Formula & Symmetry & Case & Method & Remark & Result & measured \\
\hline
cubic zirconium(III) nitride & - & +2.4% biaxial strain parallel to (001) & AM05 & - & softest optical mode frequency at q = 0 (negative if unstable) 434.9 1/cm & - \\
Chevrel-phase NaMo₆Se₈ & - & under 2 GPa pressure & GFN1-xTB (tight binding) & - & cell volume per atom 19.5 Å3/atom & NaMo6Se8 (R-3) at ambient pressure: volume 20.66 Å³/atom (300 K, diffraction) \\
CsYCdSe₃ (cesium yttrium cadmium selenide) & Cmcm, No. 63 & shear strain of +2.4% between the [010] and [001] directions & PBE & - & calculated direct band gap 2.203 eV & CsYCdSe3 (Cmcm): optical gap 2.54 eV (for light along the 11.1 Å axis, at an unstated temperature, by optical absorption, on a single crystal) \\
In-Pb compound InPb & Pm-3m, No. 221 & - & r2SCAN & - & D(E) averaged from about 0.2 eV below to about 0.2 eV above E_F 0.492 states/eV per atom; average electron speed at the Fermi level 13.37 10⁵ m/s & - \\
HfVSe₄ (hafnium vanadium selenide) & P2/m, No. 10 & - & LDA & doubtful: it includes the strain energy of another functional's geometry & heat of formation -0.96 eV atom⁻¹ & - \\
ZrSnS₄ (zirconium tin sulfide) & - & 2D sheet, ε_yy = +2.4%, other strain components zero, y in-plane and ⊥ shortest lattice vector & r2SCAN & - & strain energy 4.272 meV/atom; uniaxial stress as force per unit width (positive for tension) 1.470 N/m & - \\
TiSnSe4 & - & sheet, +1% biaxial strain in its plane & LDA (VWN) & - & calculated band gap 0.00 eV & - \\
ordered Ga₀.₅Sc₀.₅N & R-3m, No. 166 & - & GW (G₀W₀@PBE) & - & calculated direct band gap 4.024 eV & - \\
CdTiPAs & R3m, No. 160 & -1% biaxial strain parallel to (0001) & PBEsol & - & ε_⊥ (normal to the (0001) plane) 1.533 % & - \\
Ga₇P₄Sb₃ & Cm, No. 8 & - & HSE06@PBE & - & calculated band gap 0.83 eV & - \\
Si₅C₃ & P-43m, No. 215 & - & PBEsol & - & a-axis lattice constant 4.646 Å; ρ 2.923 g cm⁻³; average nearest-neighbor distance ⟨d_NN⟩ 1.989 Å & - \\
CdZnO2 & R-3m & - & SevenNet-0 (machine-learned potential) & - & heat of formation -1.16 eV atom⁻¹ & - \\
titanium(III) nitride & - & - & PBEsol & - & D(E) averaged from about 0.2 eV below to about 0.2 eV above E_F 0.403 states/eV per atom; average electron speed at the Fermi level 7.320 10⁵ m/s; shear modulus (VRH average) 201.5 GPa; Hill Young's modulus E_H 494.1 GPa; c11 641.9 GPa; c12 130.5 GPa & shear modulus 173 GPa (Brillouin scattering), Young's modulus 345 GPa, C11 625 GPa (cubic), C12 165 GPa (cubic) \\
Ce₂SnS₅ (cerium tin sulfide) & Pbam, No. 55 & +1% biaxial strain parallel to (100) & PBE & - & magnetic moment 0.18 μB per atom & - \\
Hf₂ZrS₅Se & - & 2D sheet & HSE06 & - & electron affinity χ 4.90 eV & - \\
WReO₆ (tungsten rhenium oxide) & P4/mmm, No. 123 & - & PET-OMAD-S (machine-learned potential) & - & shear modulus (VRH average) 126.3 GPa; Hill Young's modulus E_H 322.5 GPa & - \\